DFT results

DFT-r2SCAN run on tetragonal LiRbTe in P4/nmm, No. 129 finished: cell volume per atom = 32.6 Å3/atom
vdW-DF-cx run on Cs3HSe2O8 phase III finished: cell volume per atom = 18.7 Å3/atom [measured: Cs3HSe2O8 (P21/m): volume = 18.88 Å³/atom (diffraction)]